DFT results

Formula & Symmetry & Case & Method & Cell volume per atom [A^3/atom] & experiment \\
\hline
KNaTiO3 & C2/c & +1.5% uniaxial strain along [010] & PET-OMAD-S (machine-learned potential) & 14.3 & - \\
Sn7Si & Cm & - & GGA-PBEsol & 32.7 & - \\
FeB-type TiSi & Pnma & +1.2% biaxial strain in the (001) plane & PET-OMat-S (machine-learned potential) & 15.2 & - \\
ordered Sn0.5Ge0.5Se2 & P2/m, monoclinic & uniaxially strained by +1% along [001] & PBE+D3(BJ) & 23.8 & - \\
InGaSnO5 & P2/m, monoclinic & - & PET-MAD-S 1.6 (machine-learned potential) & 12.8 & - \\
Au4CuIn2Sn & Pmm2, orthorhombic & - & PET-OMat-S (machine-learned potential) & 20.6 & - \\
TiSi2O6 & C2, monoclinic & - & GGA-PBE & 15.3 & - \\
thallium hexachlorostannate (Tl2SnCl6) & Fm-3m, cubic & under biaxial strain of -0.8% in the (110) plane & GGA-PBE & 29.9 & unstrained Tl2SnCl6 (Fm-3m): volume = 27.53 Å³/atom (diffraction) \\
In3O4Cl & P4/mmm, tetragonal & - & MACE-MPA-0 (machine-learned potential) & 15.5 & - \\
Na4SSe & Amm2 & - & r²SCAN & 21.3 & - \\
La3In4Ge & I4/mcm, tetragonal & under biaxial strain of -0.75% in the (110) plane & CHGNet 0.3.0 (machine-learned potential) & 28.6 & - \\
OsTeSe & Pmn2_1, orthorhombic & - & r²SCAN & 20.9 & - \\
ordered HfS0.5Se1.5 & P3m1, trigonal & uniaxially strained by +2.4% along [11-20] & PBE+D3(BJ) & 23.9 & - \\
AuO4I & I-42m & - & revPBE+D3(BJ) & 16.8 & - \\
lanthanum hexaboride (LaB6) & Pm-3m, cubic & - & r²SCAN & 10.2 & volume = 10.26 Å³/atom (diffraction) \\
Zn6B2C3O3 & Pmm2, orthorhombic & - & PET-OMat-S (machine-learned potential) & 11.9 & - \\